Benchmark for TbCuS2 (P21/c)

### Volume
| source | value | notes |
|---|---|---|
| measured | 18.56 Å³/atom | diffraction |
| r2SCAN+rVV10 | 18.38 Å³/atom | calculated |
| DFT-r2SCAN | 18.65 Å³/atom | calculated |